First-principles data

According to r²SCAN, CaHfP (P4/nmm) has a resistivity from phonons at 300 K (in the basal plane) of 13.96 μΩ cm, a resistivity from phonons at 300 K (along c) of 149.3 μΩ cm, an electron-phonon coupling constant λ of 0.185 and an electrons' mean free path at 300 K of 16.89 nm. According to LDA, ordered Ga0.5Al0.5BAsP (Pm, monoclinic) has a volume of 17 Å³/atom. At the SG4 level, Ga3BP4 (Amm2, orthorhombic) shows a longitudinal speed of sound in a polycrystal of 6.689 km/s, a transverse speed of sound in a polycrystal of 3.922 km/s and an elastic Debye temperature of 497.3 K. At the HSE level, La3InS (Pm-3m, cubic) shows a theoretical band gap of 0.0 eV. According to BEEF-vdW, PtMn (Pm-3m) (remark: not the ground state) has a density of states within about 0.2 eV of the Fermi level of 0.531 states/eV per atom, a mean Fermi velocity of 6.570 10⁵ m/s, a spin polarisation near the Fermi level of -37.23 % and a largest spin moment on one atom of 3.983 μB. Experiment gives PtMn (ordered) an ordered moment of 4.3 μB (for Mn, neutron diffraction). At the r²SCANh+SOC level, Pb2Zn5S5Te2 (R3m, rhombohedral) (on the lattice of Cd2Zn5S5Te2) shows a theoretical band gap of 0.9 eV. According to OFR2, ordered CuIn0.5Ga0.5Te2 (I-42m, tetragonal) has a formation energy of -0.3 eV/atom. According to r²SCAN, MgLa2TiO6 (P21/c) has a formation energy of -3.6 eV/atom. At the PET-MAD-S 1.6 (machine-learned potential) level, wurtzite GaP (P63mc) (+1.5% biaxial strain in the (11-20) plane) shows a volume of 21 Å³/atom. As measured, unstrained GaP (F-43m) has a volume of 20.24 Å³/atom (diffraction). According to PET-OMat-S (machine-learned potential), MgCdO2 (R3m) (+2.4% biaxial strain in the (0001) plane) has a volume of 15 Å³/atom. According to LDA, ordered Mg0.2Hg0.4Cd0.4S (Imm2, orthorhombic) has a volume of 24 Å³/atom. At the HISS level, NaBrCl2 (R-3m) (remark: doubtful: it relaxed to a cell whose proportions differ from the given one's by over 8%; without LO-TO splitting) shows a highest zone-center phonon of 301 cm-1. According to r²SCAN+D3(BJ), AgH4MoNSe4 (I-4, tetragonal) has an electron effective mass of 2.60 m_e. At the GGA-PBEsol level, LiZn2GaSe4 (I-42m, tetragonal) shows an elastic constant C13 of 42.79 GPa, an elastic constant C33 of 71.70 GPa, an elastic constant C44 of 31.82 GPa, a Poisson's ratio (Hill average) of 0.306, a longitudinal speed of sound in a polycrystal of 4.123 km/s and a transverse speed of sound in a polycrystal of 2.179 km/s. At the rVV10 level, Sn2Ge2S3Te (Pm) shows a bulk modulus of 28 GPa. At the HSE12s level, LuFeO3 (R-3c, rhombohedral) shows a largest spin moment on one atom of 4.291 μB. When LuFeO3 (P63cm) is measured, the ordered moment is 2.84 μB (for Fe, at 6 K, by neutron diffraction, on a bulk sol-gel sample). At the RPA@r²SCAN level, MoV2 (Fd-3m, cubic) shows a formation energy of 0.0 eV/atom. According to r²SCAN, PbTe (P6_3/mmc, hexagonal) (+1.6% uniaxial strain along [11-20]) has a lowest optical phonon at the zone centre (negative if imaginary) of -28.59 cm⁻¹. According to vdW-DF-cx, Y3Au2In (P4/mmm, tetragonal) has a density of states within about 0.2 eV of the Fermi level of 0.663 states/eV per atom. At the LDA level, Mg4BeCdTe6 (Cm, monoclinic) (remark: doubtful: it includes the strain energy of another functional's geometry) shows an energy of mixing from Be5CdTe6 and Mg5CdTe6 in the P31m structure of 13.51 meV/atom. According to GGA-PBEsol, CaGeTe2 (R-3m, rhombohedral) has a bulk modulus of 47 GPa. According to PBEsol+D3(BJ), ordered Mg0.5Hg0.5S (R3m, rhombohedral) has a bulk modulus of 63 GPa. At the MACE-MPA-0 (machine-learned potential) level, SrPdRuGe2 (I-4m2, tetragonal) shows a lowest optical phonon at the zone centre (negative if imaginary) of 99.69 cm⁻¹. According to MACE-MPA-0 (machine-learned potential), Sr2TlInBrCl5 (P1, triclinic) has a transverse speed of sound in a polycrystal of 1.367 km/s and an elastic Debye temperature of 138.3 K. At the r²SCAN level, MgGa2Se2Te2 (P1, triclinic) (remark: without LO-TO splitting) shows a highest zone-center phonon of 278 cm-1. At the BEEF-vdW level, CdGeTeO6 (P312, trigonal) (remark: without LO-TO splitting) shows a highest zone-center phonon of 665 cm-1. According to SOGGA, LaAg3Al2 (Cmmm, orthorhombic) has a volume of 19 Å³/atom. When LaAg3Al2 (P6/mmm) is measured, the volume is 20.21 Å³/atom (diffraction). According to GGA-PBEsol, Ba2ScBiO6 (R-3, rhombohedral) has a lattice constant a of 5.904 Å, a lattice constant c of 14.43 Å, a density of 7.144 g/cm³, a mean distance to the nearest neighbour of 2.230 Å, a shortest distance from Bi to its first shell of neighbours of 2.098 Å and a longest distance from Bi to its first shell of neighbours of 2.098 Å. At the mBEEF level, Rb2TlNO4 (Imm2, orthorhombic) shows a formation energy of -0.9 eV/atom. According to PET-MAD-S 1.6 (machine-learned potential), Al3N2As (I-4m2, tetragonal) (remark: without LO-TO splitting) has a highest zone-center phonon of 644 cm-1. At the r²SCAN+D3(BJ) level, P3Cl (Cmc2_1, orthorhombic) shows a lowest optical phonon at the zone centre (negative if imaginary) of -152.3 cm⁻¹. At the SevenNet-l3i5 (machine-learned potential) level, α-Ga4GeO8 (C2/m) shows a formation energy of -1.8 eV/atom.